Simulation summary

Calculations on LaGe₂TaO₈ [I4̄m2, No. 119] with DFT-PBEsol yield a volume per atom of 12.7 A^3/atom.
Calculations on Ru₂Rh [C2/c, No. 15] (uniaxial [001] strain of +1.2%) with DFT-r2SCAN yield a volume per atom of 13.7 A^3/atom.
Calculations on TiTaC2 [P2/m] with DFT-r2SCAN yield a volume per atom of 10.7 A^3/atom.
With DFT-PBE, we obtain for ordered Ta₀.₅Nb₀.₅P [R3̄m, No. 166] a volume per atom of 16.3 A^3/atom.
With MEAM (force field), we obtain for Fe₃Mn [R3̄m, No. 166] a volume per atom of 11.9 A^3/atom.
With DFT-PBEsol, we obtain for natroxalate (NaCO₂) (uniaxial [010] strain of -0.5%) a volume per atom of 11.8 A^3/atom. As measured, unstrained NaCO2 (P21/c) has a volume of 11.92 Å³/atom (295 K, diffraction).
With PET-OMat-S (machine-learned potential), we obtain for ferroelectric LiTaO₃ [R3c, No. 161] (ε_biax = +1.2% in the (0001) plane) a volume per atom of 11.0 A^3/atom. In the lab, unstrained LiTaO3 (R3c) shows a volume of 10.56 Å³/atom (diffraction).
With DFT (LDA), we obtain for marcasite-type FeSe₂ a volume per atom of 15.5 A^3/atom. Experimentally, it has a volume of 16.48 Å³/atom (50 K, diffraction).
With MS2, we obtain for HfSnO₄ [I4₁/a, No. 88] (at a pressure of 8 GPa) a volume per atom of 10.7 A^3/atom.
With DFT-PBEsol, we obtain for NaNbO₃ [Amm2, No. 38] (uniaxial [010] strain of -2%) a volume per atom of 12.3 A^3/atom. Experimentally, unstrained NaNbO3 (Pbcm) has a volume of 11.89 Å³/atom (diffraction).
With DFT-PBEsol, we obtain for Ca₃Ce₃Sn₂ [Pmmm, No. 47] a volume per atom of 27.9 A^3/atom.
With EAM (force field), we obtain for TaWCo₆ [P6̄m2, No. 187] (ε_biax = +1.5% in the (0001) plane) a volume per atom of 12.4 A^3/atom.
With DFT-PBE, we obtain for VW [Cmmm, No. 65] (ε_biax = -1% in the (001) plane) a volume per atom of 14.6 A^3/atom.
With DFT (LDA), we obtain for BaSrSi4 [P2/m] (+0.75% biaxial strain in the (010) plane) a volume per atom of 23.5 A^3/atom.
Calculations on Cd₂ZnSe₃ [I4/mmm, No. 139] with rev-vdW-DF2 yield a volume per atom of 21.9 A^3/atom.
With DFT-PBE, we obtain for GeSc₂Se₂Te₂ [Imm2, No. 44] (uniaxial [001] strain of -3.6%) a volume per atom of 26.0 A^3/atom.
Calculations on Zr5SiN8 [I-4] with DFT (LDA) yield a volume per atom of 12.7 A^3/atom.
With DFT (LDA), we obtain for GaB2N3 [P3m1] a volume per atom of 7.5 A^3/atom.
Calculations on Hg₂NBr [R3m, No. 160] (at a pressure of 2 GPa) with DFT-PBEsol yield a volume per atom of 22.3 A^3/atom.
With EAM (force field), we obtain for TiNi₂Cu [Fm3̄m, No. 225] a volume per atom of 13.1 A^3/atom.
With PET-OMat-S (machine-learned potential), we obtain for PbSnTe₂ [Pmma, No. 51] (ε_biax = -0.5% in the (001) plane) a volume per atom of 34.6 A^3/atom.
Calculations on CaSbBr [Fdd2, No. 43] with DFT-PBEsol yield a volume per atom of 30.0 A^3/atom.
With MACE-MPA-0 (machine-learned potential), we obtain for ordered Ge₁.₅Si₁.₅N₄ [C2, No. 5] (ε_biax = -3% in the (001) plane) a volume per atom of 10.3 A^3/atom.
With DFT-PBE, we obtain for ordered Ge₀.₅Si₀.₅C [R3m, No. 160] a volume per atom of 11.3 A^3/atom.
With PET-OMat-S (machine-learned potential), we obtain for SnSi₁₁ [P4̄m2, No. 115] (ε_biax = +3% in the (001) plane) a volume per atom of 22.2 A^3/atom.
Calculations on GaPO₄ [I4̄, No. 82] (uniaxial [110] strain of +2.4%) with DFT-PBEsol yield a volume per atom of 15.3 A^3/atom. In the lab, unstrained GaPO4 (P3121) shows a volume of 12.60 Å³/atom (173 K, diffraction).
Calculations on NiS [Fm3̄m, No. 225] (ε_biax = +1% in the (001) plane) with CHGNet 0.3.0 (machine-learned potential) yield a volume per atom of 13.4 A^3/atom. Experimentally, unstrained NiS (R3m) has a volume of 14.02 Å³/atom (diffraction).
Calculations on zinc blende Si₀.₅Ge₀.₅ with DFT-PBE yield a volume per atom of 22.1 A^3/atom.
With DFT-PBE, we obtain for Ni₃AuGe₆ [R3̄m, No. 166] a volume per atom of 16.2 A^3/atom.
Calculations on ZrTi2N3 [P-3m1] (+1.5% uniaxial strain along [0001]) with DFT-PBEsol yield a volume per atom of 10.2 A^3/atom.
With PET-OMat-S (machine-learned potential), we obtain for TaSiCSn [Pmm2, No. 25] (at a pressure of 10 GPa) a volume per atom of 15.9 A^3/atom.
With SevenNet-l3i5 (machine-learned potential), we obtain for CrB-type CaSi a volume per atom of 23.8 A^3/atom. In experiments on it, the volume is 24.22 Å³/atom (diffraction).